First-principles data

formula; symmetry; system; method; remark; result; experimental value
orthorhombic NbW3Mo6; Amm2; -; DFT (PBEsol); doubtful: it relaxed to a cell whose proportions differ from the given one's by over 8%; volume per atom 15.6 Å3/atom; -
TiPt2Cu; I4/mmm; -; AM05; -; "DOS within ~0.2 eV of EF 0.433 states/eV per atom; average band velocity magnitude at EF 4.913 10⁵ m/s"; -
In4NSb2As; Pm; -; HSEsol; -; calculated band gap 0.00 eV; -
monoclinic ordered Rb0.5K0.5O3; C2/m; -; r2SCAN meta-GGA; -; lowest q = 0 optical phonon frequency ν_opt (minus sign if imaginary) 45.57 cm^-1; -
MgZn2WAs4; I-42m; -; DFT (PBEsol); without LO-TO splitting; highest-frequency Γ mode without LO–TO splitting 272 cm^-1; -
hexagonal La2CSe; P6_3/mmc; -; PET-OMAD-S (machine-learned potential); -; volume per atom 24.2 Å3/atom; -
orthorhombic Si2GeS6; Fdd2; -; DFT (PBEsol); -; static dielectric constant κ 6.7; -
tetragonal TaMoN; P4/nmm; -; SG4; -; DOS within ~0.2 eV of EF 0.262 states/eV per atom; -
MgZrRu4; F-43m; +2% biaxial strain in the (001) plane; PET-OMAD-S (machine-learned potential); -; "E_strain 3.128 meV atom⁻¹; direction-averaged in-plane stress σip (positive for tension) 3.111 GPa"; -
cubic SrCaGe; F-43m; -; PET-OMat-S (machine-learned potential); -; ΔHf -0.55 eV/atom; -
tetragonal BaIr2P2; I4/mmm; -; HSE06 hybrid DFT; -; DOS within ~0.2 eV of EF 0.420 states/eV per atom; -
orthorhombic Nb4VN5; Amm2; -; DFT (PBEsol); -; Debye characteristic temperature from elastic data 811.2 K; -
cubic trinickel aluminide; Fm-3m; -; DFT (PBEsol); -; volume per atom 11.0 Å3/atom; -
triclinic SnGeSi; P-1; -; vdW-DF2; -; DOS within ~0.4 eV of EF 0.050 states/eV per atom; -
triclinic tantalum diarsenide; P-1; -; DFT (PBEsol); -; volume per atom 17.6 Å3/atom; -
orthorhombic hafnium disulphide; Pca2_1; -; MACE-MPA-0 (machine-learned potential); -; ΔHf -1.40 eV/atom; -
Rh2ZnAl; Fm-3m; +2% uniaxial strain along [001]; DFT-LDA; -; volume per atom 12.9 Å3/atom; -
trigonal ordered Mg0.25Cd0.75S0.5Te0.5; P3m1; -; r2SCAN meta-GGA; -; electron effective mass 0.15 m_0; -
trigonal YInN2; P3m1; -; AM05; -; volume per atom 16.6 Å3/atom; -
tetragonal Sc2HfMn; P4/mmm; -; DFT (PBEsol); -; ΔHf 0.14 eV/atom; -
delafossite ScCuO2; R-3m; -; N12; without LO-TO splitting; highest-frequency Γ mode without LO–TO splitting 700 cm^-1; -
NbPdGe; P-62m; -; HSE03; -; DOS within ~0.2 eV of EF 0.656 states/eV per atom; -
zinc-blende aluminum nitride; -; -; MEAM (force field); -; volume per atom 10.4 Å3/atom; AlN (P63mc): volume = 10.43 Å³/atom (diffraction)
orthorhombic Ba2SrY; Cmmm; -; r2SCAN meta-GGA; -; volume per atom 50.6 Å3/atom; -
CuCdGaS3; Cm; -1.5% biaxial strain in the (001) plane; r2SCAN meta-GGA; -; "E_strain 2.827 meV atom⁻¹; direction-averaged in-plane stress σip (positive for tension) -1.476 GPa"; -
rhombohedral ordered Cd0.4Mg0.6S0.6Se0.4; R3m; -; MS0; -; volume per atom 25.1 Å3/atom; -
rhombohedral Mg3Ga2O6; R3m; (0001) in-plane biaxial strain of -2.4%; r2SCAN meta-GGA; -; static dielectric constant κ 9.7; -
orthorhombic MgCdPtO4; Imma; -; r²SCAN+D3(BJ)-ATM; -; "direction-averaged optical dielectric constant 5.018; directionally averaged long-wavelength refractive index 2.240"; -
hexagonal ordered Cd2PdGa0.5Al0.5; P-6m2; -; SevenNet-l3i5 (machine-learned potential); -; "Hill shear modulus 15.57 GPa; E_VRH 43.94 GPa; elastic stiffness constant C11 124.9 GPa; elastic stiffness constant C12 94.99 GPa; elastic stiffness constant C13 58.04 GPa; elastic stiffness constant C33 96.60 GPa"; -
monoclinic Sr2ThLi2S5; C2/m; -; HISS+SOC; -; lowest q = 0 optical phonon frequency ν_opt (minus sign if imaginary) 66.52 cm^-1; -
tetragonal SrVNO2; P4mm; -; HSE06 hybrid DFT; -; "Hill shear modulus 52.62 GPa; E_VRH 134.0 GPa; Γ-point frequency of the computational cell's topmost phonon branch 1059 cm^-1; νH 0.273"; -
tetragonal CaMg2Cu3; P4/mmm; -; HSE06 hybrid DFT; -; volume per atom 18.3 Å3/atom; -